PBE run on Sr3NbTi2O9 (P4/mmm), La at the Sr position (site 1 of 2), 1-in-6 replacement finished: D(E) averaged from about 0.4 eV below to about 0.4 eV above E_F = 0.225 states/eV per atom
LDA run on Rh3Cu2Pd (P-62m) finished: D(E) averaged from about 0.4 eV below to about 0.4 eV above E_F = 1.518 states/eV per atom, highest spin magnetic moment among all atomic sites = 0.001 Bohr magnetons
LDA run on TaPtSe4 (P-3m1) finished: D(E) averaged from about 0.4 eV below to about 0.4 eV above E_F = 0.344 states/eV per atom
PBE run on TaMoN2 (P-3m1) finished: D(E) averaged from about 0.4 eV below to about 0.4 eV above E_F = 0.392 states/eV per atom
r²SCAN run on TiMo3N4 (P-6m2), S at the N position (next to 3 Mo and 3 Ti), 6.25% S doping finished: D(E) averaged from about 0.4 eV below to about 0.4 eV above E_F = 0.365 states/eV per atom
r²SCAN+SOC run on TiS (P63/mmc), W at the Ti position, 1-in-18 replacement finished: D(E) averaged from about 0.4 eV below to about 0.4 eV above E_F = 0.605 states/eV per atom
PBE run on cubic TaC finished: D(E) averaged from about 0.4 eV below to about 0.4 eV above E_F = 0.303 states/eV per atom
PBEsol run on VNbC2 (P-6m2), neutral Nb vacancy, supercell of 36 atoms finished: D(E) averaged from about 0.4 eV below to about 0.4 eV above E_F = 0.681 states/eV per atom, highest spin magnetic moment among all atomic sites = 0.007 Bohr magnetons
PBEsol run on Ti (Fm-3m), neutral interstitial H atom, supercell of 36 atoms finished: D(E) averaged from about 0.4 eV below to about 0.4 eV above E_F = 1.583 states/eV per atom
WC run on Co (Fm-3m) finished: D(E) averaged from about 0.4 eV below to about 0.4 eV above E_F = 1.127 states/eV per atom, spin polarization near the Fermi level = -62.77 %, highest spin magnetic moment among all atomic sites = 1.631 Bohr magnetons; vs measured: Co (cubic close-packed (fcc), nanocrystalline, Fm-3m): ordered moment = 1.8 μB (film, 21.6 nm, for Co, 300 K, SQUID magnetometry)
PBE run on CoNi2Si6 (Immm), Ge at the Si position (next to 2 Co and 2 Ni), 4.17% Ge doping finished: D(E) averaged from about 0.4 eV below to about 0.4 eV above E_F = 0.202 states/eV per atom
RPBE run on Si7C (P-4m2), B at the C position, 1-in-4 replacement finished: D(E) averaged from about 0.4 eV below to about 0.4 eV above E_F = 0.124 states/eV per atom
r²SCAN run on ordered ZrAs1.5P0.5 (Pm) finished: D(E) averaged from about 0.4 eV below to about 0.4 eV above E_F = 0.159 states/eV per atom
LDA run on MoN (P63/mmc), P at the N position, 1-in-16 replacement finished: D(E) averaged from about 0.4 eV below to about 0.4 eV above E_F = 0.425 states/eV per atom
r²SCAN run on CsCl-type MgPd, neutral Pd-on-Mg antisite, supercell of 32 atoms finished: D(E) averaged from about 0.4 eV below to about 0.4 eV above E_F = 0.352 states/eV per atom
PBE run on RuNiSi4 (P4/mmm), Pd substituting for Ru, 1 in 4 finished: D(E) averaged from about 0.4 eV below to about 0.4 eV above E_F = 0.274 states/eV per atom
LDA run on Mo6AlSi (Pm-3), neutral Mo-on-Al antisite, supercell of 32 atoms finished: D(E) averaged from about 0.4 eV below to about 0.4 eV above E_F = 0.584 states/eV per atom
PBEsol run on Rb (Im-3m), neutral single vacancy, supercell of 32 atoms finished: D(E) averaged from about 0.4 eV below to about 0.4 eV above E_F = 0.885 states/eV per atom
r²SCAN+rVV10 run on cubic ReO3 (Pm-3m) (remark: doubtful) finished: D(E) averaged from about 0.4 eV below to about 0.4 eV above E_F = 0.277 states/eV per atom
PBE run on TiAu4 (I4/m) (remark: doubtful) finished: D(E) averaged from about 0.4 eV below to about 0.4 eV above E_F = 0.505 states/eV per atom
r²SCAN+rVV10 run on HfMoC (P3m1), Zr substituting for Hf, 1 in 9 finished: D(E) averaged from about 0.4 eV below to about 0.4 eV above E_F = 0.520 states/eV per atom
vdW-DF run on L12 PdNi3 (Pm-3m), Au substituting for Ni, 8.33% Au finished: D(E) averaged from about 0.4 eV below to about 0.4 eV above E_F = 1.503 states/eV per atom, spin polarization near the Fermi level = -67.30 %, total spin moment m_s of the cell = 8.491 Bohr magnetons, highest spin magnetic moment among all atomic sites = 0.718 Bohr magnetons
optB88-vdW run on ordered Ta0.375Nb0.625N (P3m1), O at the N position (site 1 of 8), 12.5% O doping finished: D(E) averaged from about 0.4 eV below to about 0.4 eV above E_F = 0.202 states/eV per atom
PBE run on Hf6ZrN7 (C2/m) finished: D(E) averaged from about 0.4 eV below to about 0.4 eV above E_F = 0.317 states/eV per atom